Calculated properties

Calculations on Sr2PtAu [Amm2] with PET-OMat-S (machine-learned potential) (remark: without LO-TO splitting) yield a maximum zone-center phonon frequency (no LO-TO splitting) of 134 1/cm.

With SevenNet-l3i5 (machine-learned potential), we obtain for YHfZr [P3m1] a lowest optical phonon frequency at Γ (imaginary shown as negative) of 38.86 1/cm.

With DFT-PBEsol, we obtain for MoTi5 [Cmmm, #65] a mass density of 5.682 g/cm3, a mean NN distance of 2.666 Å, a lattice parameter a of 4.534 Å, a b-axis lattice constant of 13.85 Å, a cell length c of 3.121 Å and a mean Mo-site bond distance (CN = 8) of 2.655 Å.

Calculations on BiNa2IO6 [Fm-3m, #225] with DFT-r2SCAN (remark: doubtful: two programs disagree under PBEsol) yield a calculated smallest valence-to-conduction band gap at the same k-point of 2.443 eV.

Calculations on ZnMgCa2Cs4As4 [I-42m, #121] with DFT-HSE06 yield a maximum zone-centre vibrational frequency of the computational cell of 264.5 1/cm and an alloy formation enthalpy from the P-4m2 parent compounds Cs2CaMgAs2 and Cs2CaZnAs2 of 2.582 meV atom⁻¹.

Calculations on CuIn2Pd5 [I4/mmm, #139] with r2SCAN+SOC yield a calculated band gap of 0.00 eV.

With non-SCC DFTB (tight binding), we obtain for w-BN [P63mc] (+2.25% shear strain between [1-100] and [11-20]) (remark: without LO-TO splitting) a maximum zone-center phonon frequency (no LO-TO splitting) of 966 1/cm. As measured, unstrained BN (hexagonal, AA' stacking, P63/mmc) has a highest zone-centre phonon of 1366 cm⁻¹ (Raman spectroscopy).

Calculations on CuAuV2 [P4/mmm, #123] with MACE-MPA-0 (machine-learned potential) yield a volume of 14.2 Å3/atom.